First-principles data

- CaAuZn₂Si [I4mm], -2.4% uniaxial deformation along [100]: r2SCAN cell volume per atom 18 Å^3/atom
- KGaO₂ [P6₃/mmc]: r2SCAN+D3(BJ)-ATM cell volume per atom 12 Å^3/atom [expt.: KGaO2 (Pbca): volume 15.07 Å³/atom (diffraction)]
- In2Sb [P63/mmc]: PBEsol cell volume per atom 26 Å^3/atom
- ZrNiCuIn [F-43m]: HSEsol cell volume per atom 15 Å^3/atom
- Mg₃STe₂ [Imm2]: AM05 cell volume per atom 30 Å^3/atom
- Sn₃Pb₂Si₃ [Amm2], pressure: 3 GPa: HSE06 cell volume per atom 29 Å^3/atom
- HgSc₄As₄Se [R3m], -3% uniaxial deformation along [11-20]: PBEsol cell volume per atom 28 Å^3/atom
- Al₂PSb [R3m], ε_biax = +1.2% in the (0001) plane: r2SCAN cell volume per atom 25 Å^3/atom
- TaRhAu₂ [P4/mmm]: LDA cell volume per atom 16 Å^3/atom
- LiAgB₂Te₄ [I-4]: MACE-MPA-0 (machine-learned potential) (remark: doubtful: it relaxed to a cell whose proportions differ from the given one's by over 8%) cell volume per atom 24 Å^3/atom
- HgMgSe₂ [Pmc2₁]: PBEsol cell volume per atom 27 Å^3/atom
- Bi₂O₂Se [I4/mmm]: LDA cell volume per atom 18 Å^3/atom [expt.: volume 18.49 Å³/atom (diffraction)]
- Cs₂VOF₅ [I4mm]: r2SCAN+D3(BJ)-ATM cell volume per atom 20 Å^3/atom
- Ga₆N₂P₃As [P3m1], ε_biax = +1% in the (0001) plane: MACE-MPA-0 (machine-learned potential) cell volume per atom 18 Å^3/atom
- α-Ga₂O₃ [R-3c], ε_biax = -1.2% in the (10-10) plane: PBEsol cell volume per atom 10 Å^3/atom [expt.: unstrained Ga2O3 (C2/m): volume 10.44 Å³/atom (273 K, diffraction)]
- scheelite-type PbMoO₄, pressure: 6 GPa: r2SCAN cell volume per atom 14 Å^3/atom [expt.: PbMoO4 (I41/a) at ambient pressure: volume 14.90 Å³/atom (diffraction)]